First-principles data

At the HSE06 level, NdHBr2 in P63/mmc (remark: 4f levels left out) shows a calculated minimum direct band gap of 4.63 eV.

According to HSE06, Cu$_{2}$ScTe$_{4}$Y in I$\bar{4}$ has a calculated minimum direct band gap of 2.10 eV and a calculated E$_{g}$^SOC of 1.82 eV.

According to HSE06, C$_{4}$Ga$_{4}$Si in P6$_{3}$mc has a calculated minimum direct band gap of 2.74 eV and a calculated E$_{g}$^SOC of 1.65 eV.

At the HSE06 level, ZrPtSn in F-43m shows a calculated minimum direct band gap of 2.17 eV and a calculated E$_{g}$^SOC of 1.19 eV.

According to HSE06, Ba$_{4}$Hf$_{3}$O$_{10}$ in I4/mmm has a calculated minimum direct band gap of 5.29 eV, a calculated E$_{g}$^SOC of 5.16 eV, a mass density of 7.88 g/cm³ and an energy relative to the most stable decomposition products of 0 meV per atom.

At the HSE06 level, Na3ZrNbSi3O12 in Cc shows a calculated minimum direct band gap of 4.75 eV.

At the HSEsol level, MgTe in Fm-3m shows a calculated minimum direct band gap of 3.15 eV and a mass density of 4.93 g/cm³. In experiments on MgTe (F-43m), the band gap is 3.5 eV (quoted in the Experimental column of Table 1). In experiments on MgTe (wurtzite, P63mc), the density is 3.85 g/cm³.

At the r2SCAN level, B$_{2}$O$_{6}$SnZn in R$\bar{3}$ shows a calculated minimum direct band gap of 4.34 eV.